First-principles data

cubic Li3N (#221), +3% strain along the [001] axis, no transverse cell relaxation by HSE06 -> calculated band gap 1.63 eV; vs expt.: unstrained Li3N (P6/mmm): band gap 2.2 eV (300 K)
trigonal Ge2Bi2S5 (#164) by LDA (VWN) -> calculated band gap 0.48 eV
tetragonal Ir2PtNiAl2 (#99) by BEEF-vdW (remark: without LO-TO splitting) -> ω_max(Γ) 375 cm⁻¹
ScRh2Ni (P4/mmm) by r2SCAN+rVV10 -> N(E) within ~0.2 eV of EF 0.982 states/eV per atom, mean Fermi speed 3.635 10⁵ m/s
hexagonal TiSe (#194) by HSE06 -> N(E) within ~0.4 eV of EF 0.392 states/eV per atom
orthorhombic ordered Ga0.75Al0.25P0.25As0.75 (#25), +0.5% equibiaxial strain in (001) by r2SCAN+D4 -> volume 22.0 Å3/atom
monoclinic SnHfSi2O8 (#10) by N12 -> harmonic mean of the directional hole effective masses 1.606 m₀
In4P3Sb (R3m) by HSE06 -> arithmetic mean of the Voigt and Reuss shear moduli 30.49 GPa, E_VRH 78.27 GPa, elastic modulus C11 106.0 GPa, elastic modulus C12 40.16 GPa, elastic modulus C13 33.25 GPa, elastic modulus C33 117.5 GPa
rhombohedral ordered Mg0.2Hg0.4Zn0.4Te (#160) by r2SCAN -> volume 32.3 Å3/atom
orthorhombic GeAsSe (#52), +1.5% equibiaxial strain in (001) by r2SCAN+D3(BJ)-ATM -> calculated direct band gap 1.806 eV
monoclinic Mg2TiO4 (#12), using the Mg2HfO4 cell parameters by HSE06 -> calculated band gap 4.14 eV
LuZr3In2 (P-3m1) by HSE06 -> elastic modulus C33 159.0 GPa, elastic modulus C44 49.27 GPa, Poisson's ratio (Voigt–Reuss–Hill average) 0.268, polycrystalline longitudinal sound velocity 4.405 km s⁻¹, transverse wave speed cT in a polycrystalline solid 2.482 km s⁻¹, Debye temperature (elastic) 288.0 K
rhombohedral InCu3O2 (#166) by PBEsol -> in-plane ρλ product 73.68 10⁻¹⁶ Ω m², ρ × λ parallel to the c axis 174.0 10⁻¹⁶ Ω m², Poisson's ratio (Voigt–Reuss–Hill average) 0.419, polycrystalline longitudinal sound velocity 3.417 km s⁻¹, transverse wave speed cT in a polycrystalline solid 1.272 km s⁻¹, Debye temperature (elastic) 172.8 K
tetragonal LiZn2GaS4 (#121), P = 15 GPa by optB88-vdW -> calculated band gap 3.28 eV
cubic MgZrPdAl (#216), using the MgZrPdZn cell parameters by HSEsol+SOC -> N(E) within ~0.2 eV of EF 0.363 states/eV per atom, mean Fermi speed 6.260 10⁵ m/s
orthorhombic ordered InP0.8Sb0.2 (#44), -2.4% equibiaxial strain in (100) by MACE-MPA-0 (machine-learned potential) -> volume 27.5 Å3/atom
orthorhombic ordered LaTa0.5Nb1.5Rh2 (#21) by BLYP -> N(E) within ~0.2 eV of EF 0.648 states/eV per atom
orthorhombic TiRh5 (#65), +2% strain along the [001] axis, no transverse cell relaxation by r2SCAN -> N(E) within ~0.2 eV of EF 1.049 states/eV per atom, ΔE vs. the undeformed cell 6.446 meV/atom, axial stress under uniaxial loading (tensile positive) 7.226 GPa
Zn2GeSiN4 (I-42m) by PBEsol on HSE06 bands + spin-orbit coupling -> hole mobility within the (001) plane at 300 K 46.78 cm² V⁻¹ s⁻¹, hole mobility along the c axis at 300 K 1.129 cm² V⁻¹ s⁻¹, μh along the stress axis at 300 K 1.129 cm² V⁻¹ s⁻¹, average hole mobility perpendicular to the stress at 300 K 46.78 cm² V⁻¹ s⁻¹
orthorhombic TaC (#63) by LDA -> volume 11.7 Å3/atom; vs expt.: TaC (Fm-3m): volume 11.04 Å³/atom (diffraction)
tetragonal LaTaN2Te (#99) by r2SCAN -> calculated direct band gap 0.945 eV
rhombohedral CoCrO3 (#148) by PBEsol (remark: doubtful: a reported test of magnetic order or of stability may not show what is said of it) -> largest on-site spin moment 2.265 Bohr magnetons
orthorhombic Sr2GaGe (#38), using the Ca2GaGe cell parameters by MN12-L -> N(E) within ~0.2 eV of EF 0.412 states/eV per atom, mean Fermi speed 3.005 10⁵ m/s
monoclinic CaMgAu2 (#12) by r2SCAN+D3(BJ) -> N(E) within ~0.4 eV of EF 0.418 states/eV per atom